DFT results

Experimentally, Mg0.5Zn0.5O (alloy) has a band gap of 4.5 eV (film). Within PBEsol, the (001) surface of MgZnO2 (I41/amd) (4.3 Å film) is found to have a computed band gap of 1.23 eV.
The (100) surface of tetragonal YOCl (P4/nmm) (5.8 Å film) was studied in PBEsol, where its computed band gap equals 3.87 eV.
Within HSEsol, tetragonal BaPt<sub>4</sub>Si<sub>4</sub> (#87) is found to have a computed band gap of 0.00 eV.
a (010)-oriented orthorhombic CuSbSe surface (#62) (10.2 Å film) was studied in TASK, where its computed band gap equals 0.00 eV.
The (10-10) surface of Zn2Al7 (P-31m) (16.9 Å film) was studied in HISS, where its computed band gap equals 0.00 eV.
a (101)-oriented tetragonal Rh<sub>3</sub>Si surface (#140) (6.5 Å film) was studied in HSE06, where its computed band gap equals 0.00 eV.
A (11-20) film of Gd2O3 (about 7 Å thick, with Sc for the outermost Gd) was studied in HSE06, where its computed band gap equals 4.14 eV.
a (010)-oriented monoclinic V<sub>2</sub>CuGa surface (#11) (6.2 Å film) was studied in HISS, where its computed band gap equals 0.00 eV.
a (110)-oriented cubic YScInAl surface (#216) (7.5 Å film) was studied in rev-vdW-DF2, where its computed band gap equals 0.00 eV.
As measured, bulk SrGeOSe2 (orthorhombic, P212121) has a band gap of 3.16 eV. a (100)-oriented orthorhombic SrGeOSe<sub>2</sub> surface (#19) (7.0 Å film) was studied in r2SCAN+rVV10, where its computed band gap equals 2.67 eV.
a (10-10)-oriented trigonal Ca<sub>2</sub>Au<sub>6</sub>Sb surface (#164) (11.0 Å film) was studied in r2SCAN+rVV10, where its computed band gap equals 0.00 eV.
monoclinic HgZnSSe (#6) was studied in HSE06, where its computed band gap equals 0.98 eV.
A (11-20) film of SrCuAs (about 8 Å thick (on the ordered crystal's own axes), with Bi for the outermost As) was studied in HSE06, where its computed band gap equals 0.00 eV.
Measurements on LaNbO4 (C2/c) find an optical gap of 4.35 eV (from a fit that allows for excitons, at an unstated temperature, by diffuse reflectance, on a powder). orthorhombic LaNbO<sub>4</sub> (lanthanum niobate) (#36) was studied in HSE06, where its computed band gap equals 4.52 eV.
The (10-10) surface of Sc3IrGa5 (P-62m) (22.8 Å film) was studied in HSE06, where its computed band gap equals 0.00 eV.
Within HSE12s+SOC, a (110)-oriented monoclinic SnSeTe surface (#12) (7.6 Å film) is found to have a computed band gap of 0.00 eV.